First-principles data

| Crystal | Space group | System | Method | Remark | Result | measured |
|---|---|---|---|---|---|---|
| NbTaCN | No. 160 | - | LDA | - | N(E) within ~0.2 eV of E_F 0.295 states/eV per atom; Fermi velocity averaged over the Fermi surface 7.739 10⁵ m/s | - |
| In4As3Sb | Cm | +2% biaxial strain in the (001) plane | PBEsol | - | maximum first-shell As–neighbour separation r_max 2.707 angstrom; (001) out-of-plane strain -1.861 % | - |
| SnCd2GeO6 | No. 146 | - | PBE | doubtful | ε(0) 25.1 | - |
| B-Ta2O5 | No. 15 | - | r2SCAN | - | electron band mass 1.98 m_0 | - |
| HgMgS2 | No. 160 | -2.4% uniaxial strain along [11-20], other dimensions held | LDA | - | ΔE vs. the undeformed cell 4.160 meV per atom; uniaxial normal stress (compression negative) -2.307 GPa | - |
| tetragonal BiOCl | - | - | r2SCAN+D3(BJ) | - | theoretical band-gap energy 3.01 eV | band gap = 3.4 eV (optical gap) |
| CoIr | No. 166 | - | PBEsol | not the ground state | atomic volume 12.4 Å³/atom | - |
| Bi2Cr2BaO | No. 123 | - | PBEsol | - | N(E) within ~0.2 eV of E_F 0.770 states/eV per atom; spin polarisation of the electronic states near the Fermi level 60.69 %; max. atomic spin moment m_s 2.784 μB | - |